First-principles data

Task: estimate the r2SCAN result for ordered Cs₀.₅Na₀.₅GeH₃ [#6].
Answer: average electronic part of the relative permittivity 3.106 and orientationally averaged refractive index in the long-wavelength limit 1.762

Q: What does LDA give for ordered Mg₀.₇₅Zn₀.₂₅S₀.₇₅Te₀.₂₅ [#6] (remark: doubtful: it includes the strain energy of another functional's geometry)?
A: The enthalpy of formation is -1.19 eV per atom.

Q: What does r2SCAN give for NaIrF₆ [#148] (+1.5% uniaxial deformation along [1-100])?
A: The tension-positive uniaxial stress is 0.150 GPa.

Task: estimate the r2SCAN result for MoAg₃ [#47].
Answer: lowest zone-centre optic mode frequency (negative when imaginary) 56.74 cm-1

Task: estimate the r2SCAN+D4 result for cubic aluminum nitride [#216].
Answer: low-frequency dielectric constant 8.0
In experiments on AlN (F-43m), the static permittivity is 8.07 (film, from the ellipsometric dielectric function).

Q: What does PET-OMat-S (machine-learned potential) give for ordered Ga₀.₅Al₁.₅NAs [#156] (constrained to the GaAl₃N₂P₂ lattice)?
A: The lowest zone-centre optic mode frequency (negative when imaginary) is 44.57 cm-1.

Q: What does PBEsol give for Sr₃Lu₄O₉ [#146]?
A: The enthalpy of formation is -3.28 eV per atom.

Q: What does PBEsol give for In₄N₃P [#215]?
A: The enthalpy of formation is 0.08 eV per atom.

Task: estimate the r2SCAN result for Bi₂VSbO₈ [#82].
Answer: lowest zone-centre optic mode frequency (negative when imaginary) 60.07 cm-1, average electronic part of the relative permittivity 5.899, orientationally averaged refractive index in the long-wavelength limit 2.429 and birefringence n∥ − n⊥ relative to the optic axis -0.100

Q: What does PBEsol give for RbIn₄I₅ [#87]?
A: The incompressibility is 16 GPa.

Q: What does PBEsol give for Ir₄Ga₃Ge [#123]?
A: The ρ is 15.66 g/cc, the mean nearest-neighbour distance is 2.623 Å, the a is 2.908 Å, the lattice constant c is 13.18 Å and the mean distance between the germanium site and the 8 closest atoms is 2.629 Å.

Q: What does SevenNet-l3i5 (machine-learned potential) give for ordered In₀.₂₅Al₀.₇₅Bi [#156]?
A: The volume is 35.2 A^3/atom.

Q: What does PBEsol give for Cs₂Cd₂SPo₂ [#12]?
A: The lowest zone-centre optic mode frequency (negative when imaginary) is 30.77 cm-1.

Q: What does HSE06 give for GaGeP [#156]?
A: The volume is 21.3 A^3/atom.

Task: estimate the PBE0 result for ordered Al₀.₅Ga₀.₅PO₄ [#5] (remark: without LO-TO splitting).
Answer: highest phonon wavenumber at q = 0 (without LO–TO splitting) 1241 cm-1

Q: What does PBEsol give for YSc2In3N6 [P-3m1]?
A: The ΘD (elastic) is 589.2 K.